DFT results

Calculations on TiGeSi [Fdd2] with LDA yield an average volume per atom of 14 A^3/atom.
Calculations on HgSnN2 [R3m] with PBEsol yield an average volume per atom of 16 A^3/atom.
Calculations on B2 MgSc [Pm-3m] (-1% [110] uniaxial strain) with LDA yield an average volume per atom of 22 A^3/atom.
Calculations on Zr2Fe12P7 [P-6] with PBE yield an average volume per atom of 12 A^3/atom. Experiment gives Zr2Fe12P7 (P-6) a volume of 12.00 Å³/atom (diffraction).
With GFN1-xTB (tight binding), we obtain for ordered GaP0.5As0.5 [Cm] an average volume per atom of 23 A^3/atom.
Calculations on LiSbS2 [I41/amd] with PET-MAD-S 1.6 (machine-learned potential) yield an average volume per atom of 20 A^3/atom.
With PBEsol, we obtain for PtPdSi2 [Pmn21] an average volume per atom of 15 A^3/atom.
Calculations on CoPd [Pm-3m] with PBE yield an average volume per atom of 13 A^3/atom.
Calculations on Pt2MnGa [Fm-3m] with WC yield an average volume per atom of 15 A^3/atom.
With CHGNet 0.3.0+D3(BJ) (machine-learned potential), we obtain for ice VIII (dihydrogen monoxide) (-0.5% (001) biaxial strain) an average volume per atom of 6 A^3/atom. Experiment gives unstrained H2O (I41/amd) a volume of 6.20 Å³/atom (diffraction).
Calculations on cubic dilithium sulfide (-1% (001) biaxial strain) with WC yield an average volume per atom of 15 A^3/atom. In experiments on unstrained Li2S (Fm-3m), the volume is 15.62 Å³/atom (diffraction).
Calculations on MnCo4Ni3 [P-4m2] with MEAM (force field) yield an average volume per atom of 11 A^3/atom.
Calculations on MnFeTi2O6 [R3] (P = 3 GPa) with SevenNet-l3i5 (machine-learned potential) yield an average volume per atom of 11 A^3/atom.
Calculations on delta′-Ti2N [I41/amd] (+1.5% biaxial strain in the (001) plane) with PBE yield an average volume per atom of 13 A^3/atom. When unstrained Ti2N (I41/amd) is measured, the volume is 12.58 Å³/atom (diffraction).
Calculations on Ni2CuSn [Pm-3m] with PET-OMat-S (machine-learned potential) yield an average volume per atom of 13 A^3/atom. In the lab, Ni2CuSn (Fm-3m) shows a volume of 13.05 Å³/atom (diffraction).
With PBE+D3, we obtain for B4 zinc monoxide (-0.75% [11-20] uniaxial strain) an average volume per atom of 12 A^3/atom. When unstrained ZnO (P63mc) is measured, the volume is 11.90 Å³/atom (293 K, diffraction).
Calculations on WIrAl3 [I4mm] with PET-OMat-S (machine-learned potential) yield an average volume per atom of 15 A^3/atom.
Calculations on Ni6BSi2 [P-62m] (-0.8% [0001] uniaxial strain) with PET-MAD-S 1.6 (machine-learned potential) yield an average volume per atom of 10 A^3/atom. When unstrained Ni6BSi2 (P-62m) is measured, the volume is 10.38 Å³/atom (diffraction).
Calculations on PtAg3Sn4 [P2/m] with PBEsol yield an average volume per atom of 22 A^3/atom.
With MACE-MPA-0 (machine-learned potential), we obtain for LiCd7 [P-6m2] an average volume per atom of 22 A^3/atom.
Calculations on copper [Fm-3m] with PBEsol yield an average volume per atom of 11 A^3/atom. As measured, it has a volume of 11.81 Å³/atom (diffraction).
With PET-MAD-S 1.6+D3(BJ) (machine-learned potential), we obtain for MoWS2Se2 [P-6m2] an average volume per atom of 19 A^3/atom.
Calculations on calcite-type aluminium orthoborate with PET-OMat-S (machine-learned potential) yield an average volume per atom of 8 A^3/atom. In the lab, it shows a volume of 7.91 Å³/atom (diffraction).
With PET-OMat-S (machine-learned potential), we obtain for SnGeSi6O16 [C2] (-2% (010) biaxial strain) an average volume per atom of 15 A^3/atom.
Calculations on In2AlGaAs4 [P3m1] (at 3 GPa) with MACE-MPA-0 (machine-learned potential) yield an average volume per atom of 25 A^3/atom.
Calculations on D022 VNi3 (P = 8 GPa) with MEAM (force field) yield an average volume per atom of 12 A^3/atom. Experiment gives VNi3 (I4/mmm) at ambient pressure a volume of 11.14 Å³/atom (diffraction).
With vdW-DF-cx, we obtain for HfSn3O8 [P-4m2] an average volume per atom of 12 A^3/atom.
With MACE-MPA-0 (machine-learned potential), we obtain for wurtzite BP [P63mc] an average volume per atom of 12 A^3/atom. Experimentally, BP (F-43m) has a volume of 11.77 Å³/atom (diffraction).
With PBEsol, we obtain for In3N2As [P3m1] an average volume per atom of 20 A^3/atom.
With PBE, we obtain for ordered In0.75Ga0.25P [Amm2] (P = 6 GPa) an average volume per atom of 23 A^3/atom.
With r2SCAN+D3(BJ), we obtain for NbW2ReS8 [Pmm2] (-1.6% (010) biaxial strain) an average volume per atom of 17 A^3/atom.
Calculations on HfTaW4 [F-43m] with SevenNet-l3i5 (machine-learned potential) yield an average volume per atom of 18 A^3/atom.